First-principles data

| Crystal | Symmetry | Case | Theory | Remark | Result | measured |
|---|---|---|---|---|---|---|
| Al₂Ga₂Sb₃As | P3m1 | - | r2SCAN | doubtful: it includes the strain energy of another functional's geometry | energy of mixing ΔE_mix (reference states: GaAlSb₂ and GaAlAs₂, both in space group P3m1) 20.19 meV/atom | - |
| Al₃GaPAs₃ | R3m | (112̄0) surface plane, 6.0 Å film | PBE | - | IP 5.35 eV | - |
| MgBe3O4 | Cm | (010) surface, 4.3 Å film | PBE | - | conduction band minimum below the vacuum level 2.18 eV | - |
| SnMgTiTe4 | - | Au substituting for Sn in a sheet, 1 in 4 | PBE | - | ΔE_sub 0.66 eV | - |
| 2H-WS₂ | - | atomically thin sheet, 2 layers | revPBE | - | calculated smallest valence-to-conduction band gap at the same k-point 1.855 eV | WS2 (P63/mmc): smallest direct gap 1.97 eV (roughly, as the A exciton's energy, at an unstated temperature, by spectroscopic ellipsometry, on exfoliated multilayer flakes) |
| Cd₅STe₄ | R3m | (112̄0) surface plane, 4.6 Å film | PBE | - | conduction band minimum below the vacuum level 3.56 eV | - |
| CeFeCoGe2 | I-4m2 | (100) surface, 6.0 Å film | PBEsol | doubtful | N(E) within ~0.2 eV of EF 1.484 states/eV per atom | - |
| molybdenum cobalt tin silicide Mo₃Co₃Sn₂Si₂ | Pm | - | PBEsol | - | E_form -0.12 eV/atom | - |